delafossite CuFeO2 (R-3m), gap: HSE06, wavelength: 589, thickness: 30 / r²SCAN+U with independent particles and HSE06's gap / α at λ = 589 nm 17.13 per μm / photovoltaic efficiency limit for an absorber thickness of 30 nm 11.4 % / independent-particle electronic dielectric constant 6.66
delafossite CuInO2 (R-3m) / r²SCAN+U+rVV10 / V/N 13.6 Å^3/atom [measured: volume = 13.60 Å³/atom (diffraction)]
trigonal Ca2H2O (P-3m1) / r2SCAN meta-GGA / average electron effective mass 0.85 m_0
tetragonal BaCu2As4 (I4/mmm) / r²SCAN+rVV10 / incompressibility 70 GPa
orthorhombic Sr5Ti8Sn3O24 (Pmm2) / r2SCAN meta-GGA / net spin moment 0.00 μB/atom
Sr4Re6O19 (P-3m1), (10-10) surface / r2SCAN meta-GGA / γ_surf 0.87 J/m^2
(11-20) hexagonal PdTl surface (P6_3/mmc) / r2SCAN meta-GGA / work function 3.79 eV
(011) orthorhombic Pb2TiVO6 surface (Ima2) / r²SCAN+U / γ_surf 0.58 J/m^2
(111) cubic Zr6Al2N surface (Fm-3m) / r2SCAN meta-GGA / work function 4.02 eV
trigonal AlGe2Si2As (P3m1) / HSE06 hybrid DFT / calculated lowest direct bandgap 1.15 eV
(031) orthorhombic MoPt2 surface (Immm) / r2SCAN meta-GGA / work function 5.06 eV
WC-type ZrS / r2SCAN meta-GGA / hyperbolic bandwidth 0.00 eV / C* 2 / CIELAB L* 75 / a* (redness/greenness) 2 / yellowness (b*) 2 / solar absorptivity of a planar surface 52 %
trigonal BiSbTe4 (P3m1) / HSE06 hybrid DFT (remark: without spin-orbit coupling) / calculated band-gap energy 0.67 eV
tetragonal HfBeGa2 (P4/mmm) / r2SCAN meta-GGA / ΔE_f -0.34 eV per atom
GaAl(BO3)2 (R-3), temperature: 300 / r2SCAN meta-GGA / c-axis κ_lat at 300 K from first-principles Boltzmann transport (r²SCAN) 19.63 W/(m·K)
rhombohedral La4Ti3O12 (R-3) / DFT (PBEsol) / total (electronic + ionic) dielectric constant 58.4